Computed values

crystal & symmetry & case & functional & remark & result & observed \\
\hline
zinc-blende CuCl & No. 216 & (1 1 0) slab, d_slab = 11.2 Å & GGA-PBE & doubtful: it includes the strain energy of another functional's geometry & specific surface energy -0.20 J m⁻² & - \\
orthorhombic TiTaSi4 & No. 22 & (1 1 0) slab, d_slab = 8.3 Å & r²SCAN & - & mean nearest-neighbour (NN) spacing 2.509 angstrom; height difference between the highest and lowest nuclei in the film 7.239 angstrom; smallest interatomic separation 2.464 angstrom & - \\
rhombohedral MnBi2Se2Te2 & No. 166 & sheet, thickness of 2 layers & GGA-PBE & - & EA 4.55 eV & - \\
monoclinic Ga2AlSb3 & No. 8 & Te-on-Sb substitution (site 3 of 6), 8.33% Te-doped & GGA-PBEsol & - & calculated highest occupied to lowest unoccupied eigenvalue gap 0.000 eV & - \\
rhombohedral GaInO3 & No. 155 & - & SevenNet-l3i5 (machine-learned potential) & - & atomic volume 11.6 Å^3/atom & GaInO3 (P63/mmc): volume 11.42 Å³/atom (diffraction) \\
orthorhombic K3BiS4 & No. 36 & - & GGA-PBE & - & mh* (harmonic average over directions) 1.446 m_e & - \\
HfZrSe4 & - & sheet & HSE06@PBE & - & EA 4.70 eV & - \\
tetragonal PtAl2 & No. 140 & (1 0 0) slab, d_slab = 6.1 Å & r²SCAN & doubtful & electronic DOS in a window of about ±0.2 eV centered on the Fermi energy 0.455 states/eV per atom & - \\
tetragonal TiMoN & No. 119 & (1 0 0) slab, d_slab = 4.2 Å & GGA-PBEsol & - & electronic DOS in a window of about ±0.2 eV centered on the Fermi energy 0.810 states/eV per atom & - \\
HfNbO4 & Pmmn & (100) surface, 7.1 Å film & r²SCAN+SOC & doubtful: the gap is so narrow that the bands may be crossed or inverted & calculated band-gap energy 0.11 eV & - \\
trigonal CdZn5S2O4 & No. 156 & - & LDA & - & atomic volume 14.2 Å^3/atom & - \\
monoclinic Bi2BrI5 & No. 8 & sheet, 1-layer & PBE+D3(BJ) & - & mean nearest-neighbour (NN) spacing 3.021 angstrom; separation of the outermost nuclei along the surface normal 3.697 angstrom; lattice parameter a 7.524 angstrom; b-axis lattice constant 12.90 angstrom & - \\
orthorhombic FeCoNi2 & No. 25 & - & GGA-PBE & - & Poisson's ratio (Voigt–Reuss–Hill average) 0.317; longitudinal wave velocity of the polycrystalline aggregate 5.874 km s⁻¹; speed of sound (shear waves, polycrystal) 3.039 km s⁻¹; Debye temperature from elastic constants 454.0 K & - \\
cubic Si3Ge5 & No. 215 & - & GGA-PBE & - & atomic volume 22.4 Å^3/atom & - \\
NaCuSe & P4/nmm & (100) surface, 8.1 Å film & PBE+D4 & - & VBM depth below vacuum 3.43 eV & - \\
AgCu2Sn & P21/m & - & GGA-PBEsol & doubtful: it includes the strain energy of another functional's geometry & E_form 0.03 eV/atom & - \\
rhombohedral SnSiGe2 & No. 160 & (11-20) slab, d_slab = 4.1 Å, hydrogen termination & GGA-PBE & - & calculated band-gap energy 1.97 eV & - \\
monoclinic BiSb3SeTe5 & No. 8 & (0 1 0) slab, d_slab = 6.4 Å & GGA-PBEsol & - & mean nearest-neighbour (NN) spacing 2.828 angstrom; height difference between the highest and lowest nuclei in the film 5.718 angstrom; smallest interatomic separation 2.579 angstrom & - \\
BiSbAs2O10 & P-1 & neutral O vacancy (site 2 of 5), 28-atom cell, from the pure elements & LDA & doubtful: it includes the strain energy of another functional's geometry & defect formation energy 2.37 eV & - \\
tetragonal Li2Mg3As2Se & No. 123 & Bi-on-Se substitution, 1 of 4 replaced & PBE+D3(BJ) & doubtful & electronic DOS in a window of about ±0.4 eV centered on the Fermi energy 0.296 states/eV per atom & - \\
trigonal Bi2SbSe3 & No. 164 & - & LDA & - & electronic DOS in a window of about ±0.4 eV centered on the Fermi energy 0.525 states/eV per atom & - \\
Au3Ag & C2/m & (010) surface, 5.7 Å film & PW91 & - & electronic DOS in a window of about ±0.2 eV centered on the Fermi energy 0.358 states/eV per atom & - \\
SrAg2Au3 & Cmmm & - & revPBE & doubtful: it includes the strain energy of another functional's geometry & E_form -0.40 eV/atom & - \\
orthorhombic CoNi2Si6 & No. 71 & Ge-on-Si substitution (next to 2 Co and 2 Ni), 16.7% Ge-doped & GGA-PBE & - & electronic DOS in a window of about ±0.4 eV centered on the Fermi energy 0.227 states/eV per atom & - \\
trigonal GeSi11 & No. 156 & Sb-on-Ge substitution, 1 of 4 replaced & GGA-PBEsol & - & lattice parameter a 3.862 angstrom; c lattice constant 19.04 angstrom; avg. dopant–NN distance (4 neighbors) 2.554 angstrom; volume change per atom 0.786 % & - \\
rhombohedral DyAlO3 & No. 167 & - & GGA-PBEsol & - & E_form -3.35 eV/atom & DyAlO3 (perovskite, Pnma): formation enthalpy -1794.6 kJ/mol (298 K) \\
NbP & I41md & (110) surface, 8.2 Å film & revPBE & - & EA 3.82 eV & - \\
tetragonal Ge5SiN8 & No. 82 & In-on-Ge substitution (site 2 of 2), 1 of 10 replaced & mBJ & - & cell spin magnetic moment 1 Bohr magnetons; highest spin moment of any atom 0.551 Bohr magnetons & - \\
tetragonal Rb3PtO2 & No. 136 & (1 0 0) slab, d_slab = 9.7 Å & SevenNet-0+D3(BJ) (machine-learned potential) & - & specific surface energy 0.44 J m⁻² & - \\
rhombohedral HgZnSSe & No. 160 & (11-20) slab, d_slab = 8.1 Å & GGA-PBE & - & EA 4.46 eV & - \\
B20 NiSi & - & (0 0 1) slab, d_slab = 6.7 Å & GGA-PBEsol & - & electronic DOS in a window of about ±0.2 eV centered on the Fermi energy 0.370 states/eV per atom & - \\
rhombohedral NaLuS2 & No. 166 & Bi-on-S substitution, 1 of 14 replaced & GGA-PBEsol & - & substitutional energy 4.56 eV & - \\